formula	method	remark	highest spin moment of any atom [Bohr magnetons]	expt.
wolframite-type nickel molybdate	LDA	not the ground state	1.449	NiMoO4 (C2/m): ordered moment = 1.62 μB (for Ni, 1.5 K, neutron powder diffraction)